{"compound": "CdI2-type MgBr2", "space_group": "P-3m1", "system": "sheet, 4 layers", "expt.": "bulk MgBr2 (P-3m1): band gap = 8.2 eV", "method": "hybrid DFT (HSE06)", "calculated direct band gap [eV]": 5.790}
{"compound": "zircon-type lutetium orthovanadate", "space_group": "I41/amd", "system": "(110) face, 9.9 Å film", "expt.": "bulk LuVO4 (I41/amd): band gap = 3.87 eV (luminescence excitation spectra)", "method": "hybrid DFT (HSE06)", "calculated direct band gap [eV]": 4.213}